Simulation summary

Au2S (space group Pn-3m) was studied in DFT-PBE (remark: doubtful), where its length of lattice vector a equals 5.324 Å and its average nearest-neighbor distance equals 2.305 Å. Experimentally, it has a = 5.021 Å (diffraction).

Within DFT (LDA), InGaSeTe2 (space group R3m) is found to have a theoretical band-gap energy of 0.00 eV.

TaO2F (space group P42/mmc) (-1.6% biaxial strain in the (100) plane) was studied in PET-MAD-S 1.6 (machine-learned potential), where its E_strain equals 14.41 meV/atom and its mean biaxial stress (tension positive) equals -10.04 GPa.

Within DFT-PBE, Na2NbO6Ta (space group R3) (-0.75% biaxial strain in the (0001) plane) is found to have a length of lattice vector a of 5.342 Å, a unit cell dimension c of 15.98 Å, a ρ_calc of 5.243 g/cm^3, an average nearest-neighbor distance of 2.004 Å, a shortest bond length from Na to its first coordination sphere of 2.369 Å and a largest Na–ligand distance in the first coordination shell of 2.517 Å.

delta-NNb (on the lattice of ZrN) was studied in DFT-PBE (remark: without LO-TO splitting), where its ω_max(Γ) equals 214 cm-1.

Within HSE06@PBE, ordered Cd0.75Zn0.25Se (space group Cm) (+2% biaxial strain in the (010) plane) is found to have a theoretical lowest direct bandgap of 1.364 eV.

Within DFT-PBEsol, ordered Sn0.5Ge0.5O2 (space group Cmmm) (-3% biaxial strain in the (010) plane) is found to have an electron band mass of 0.21 m₀.

HfO4Sn (space group Pmn2_1) (at 2 GPa) was studied in DFT-PBE, where its average volume per atom equals 12.6 Å3/atom.

Within DFT (r2SCAN), GeN8Si3Zn4 (space group P1) is found to have an electron band mass of 0.30 m₀.

BaCaO6Ti2 (space group P4/mmm) (+2% uniaxial strain along [001], other dimensions held) was studied in DFT-PBEsol, where its theoretical band-gap energy equals 1.75 eV.

Within DFT (r2SCAN), NbO6Pb2Sc (space group P4/mmm) is found to have a theoretical band-gap energy of 1.78 eV. In the lab, NbO6Pb2Sc (alloy, Pm-3m) shows a band gap of 3.2 eV (optical absorption edge).

Cu3In3Sb2 (space group Pmm2) was studied in DFT-PBE, where its average volume per atom equals 23.0 Å3/atom.

NiPtV (space group C2/c) was studied in DFT-PBE, where its DOS within ~0.2 eV of EF equals 0.770 states/eV per atom.

W3MoSi8 (space group C2/m) (-1.5% biaxial strain in the (001) plane) was studied in DFT-PBEsol, where its average volume per atom equals 13.0 Å3/atom.

CGeSi2 (space group R3m) (+1.5% biaxial strain in the (0001) plane) was studied in DFT-PBE, where its DOS within ~0.2 eV of EF equals 0.075 states/eV per atom, its E_strain equals 4.280 meV/atom and its mean biaxial stress (tension positive) equals 3.074 GPa.

rhombohedral LaFeO3 (space group R-3c) (spins ferromagnetic) was studied in WC, where its total magnetic moment per atom equals 0.70 Bohr magnetons per atom. Experimentally, LaFeO3 (orthorhombic perovskite, Pnma) has a saturation moment per atom of 0.0088 μB (single crystal, in a saturating field, weak ferromagnetic moment of canted antiferromagnet).

zincblende CSi was studied in GFN1-xTB (tight binding), where its theoretical Vickers hardness (Hv, empirical model) equals 20.73 GPa, its longitudinal sound velocity vl (polycrystalline) equals 11.46 km s⁻¹, its speed of sound (shear waves, polycrystal) equals 6.818 km s⁻¹ and its Debye temperature (elastic) equals 1002 K. Experimentally, it has a Vickers hardness of 2500 kgf/mm² (β, pressureless-sintered dense commercial ceramic), a longitudinal speed of sound of 11.2 km/s (cubic) and a Debye temperature of 1200 K (3C, 300 K). Experimentally, CSi (phase not stated) has a transverse speed of sound of 7485 m/s, or 7.485 km/s (ceramic).

Na6ZnSb2 (space group C2/m) was studied in DFT (r2SCAN), where its average volume per atom equals 27.7 Å3/atom.

Al6As5Sb (space group P3m1) (+1% biaxial strain in the (0001) plane, other dimensions held) was studied in PET-MAD-S 1.6 (machine-learned potential), where its E_strain equals 2.265 meV/atom and its mean biaxial stress (tension positive) equals 1.504 GPa.

Within optB86b-vdW, a 2D sheet of BiSbSeTe2 (remark: doubtful) is found to have an ionization potential (IP) of 5.36 eV.

CoNi3 (space group R-3m) was studied in DFT-PBEsol, where its formation energy equals 0.00 eV/atom.

Within DFT-PBE, NbW6 (space group C2/m) (+2% biaxial strain in the (001) plane) is found to have a largest Nb–ligand distance in the first coordination shell of 2.843 Å and a strain perpendicular to the (001) plane of -1.580 %.

BaCaO6Zr2 (space group Imm2) was studied in DFT-PBE, where its energy relative to the P4/mmm phase equals -46.90 meV/atom.

SnSi2Ge3 (space group Cm) was studied in MACE-MPA-0 (machine-learned potential), where its shear modulus (VRH average) equals 29.86 GPa and its Young's modulus (Voigt–Reuss–Hill average) equals 77.39 GPa.

Within DFT (r2SCAN), Ge4S2SeTe (space group Pm) (remark: doubtful: it includes the strain energy of another functional's geometry) is found to have a formation energy of -0.14 eV/atom.

Within DFT-PBEsol, GaORbSe (space group Pmm2) is found to have a theoretical band-gap energy of 0.00 eV.

Within PBE+D3(BJ), NbO4W (space group P-6m2) (+1.5% biaxial strain in the (0001) plane) is found to have an average volume per atom of 12.2 Å3/atom.

CsAuSe (space group Cmcm) was studied in HSE06@PBE, where its theoretical band-gap energy equals 2.56 eV.

Within DFT-PBE, 2H-CuInO2 (space group P63/mmc) (+3.6% biaxial strain in the (0001) plane) is found to have a length of lattice vector a of 3.481 Å, a unit cell dimension c of 11.39 Å, a ρ_calc of 5.846 g/cm^3, an average nearest-neighbor distance of 1.941 Å, a shortest bond length from Cu to its first coordination sphere of 1.838 Å and a largest Cu–ligand distance in the first coordination shell of 1.838 Å.

In2PSbSr (space group P6_3mc) (+1% uniaxial strain along [0001]) was studied in rev-vdW-DF2, where its E_strain equals 0.596 meV/atom and its axial stress under uniaxial loading (tensile positive) equals 0.633 GPa.

Within DFT-PBEsol, ordered Al0.25In0.75N (space group Cm) (-0.75% biaxial strain in the (010) plane) is found to have a theoretical band-gap energy of 0.46 eV.

alpha-alane (AlH3) was studied in DFT-PBE, where its average volume per atom equals 8.6 Å3/atom. In experiments on AlH3 (Pnnm), the volume is 9.52 Å³/atom (293 K, diffraction).